DFT results

[DFT-r2SCAN] CrRuP (Pnma): maximum spin magnetic moment on a single atom = 3.268 μB, median energy of optical excitations = 1.989 eV
[r2SCAN+D3(BJ)] alpha-oxygen (#12), +1% uniaxial strain along [010]: volume = 17.9 Å3/atom
[WC] SmSnO (#129), on the lattice of LuSnO: net magnetization = 1.72 μB per atom
[DFT-HSE06] GaBSi4As2 (I-4): calculated bandgap energy = 0.60 eV
[DFT-r2SCAN] Cd3SbCl3 (#6): ⟨d⟩ from the Sb site to its 4 NNs = 2.710 angstrom
[DFT-PBEsol] stannic oxide (SnO2) (#180): conduction-band effective mass = 0.36 m_e; vs measured: SnO2 (rutile, P42/mnm): electron mass = 0.24 m_e
[PBEsol+SOC] MoInO4 (#65): maximum spin magnetic moment on a single atom = 0.872 μB, max. abs. orbital moment on a single atom = 0.039 μB
[GFN1-xTB (tight binding)] palladium (Pd), -1.5% biaxial strain in the (111) plane: volume = 15.7 Å3/atom; vs measured: unstrained Pd (Fm-3m): volume = 14.71 Å³/atom (diffraction)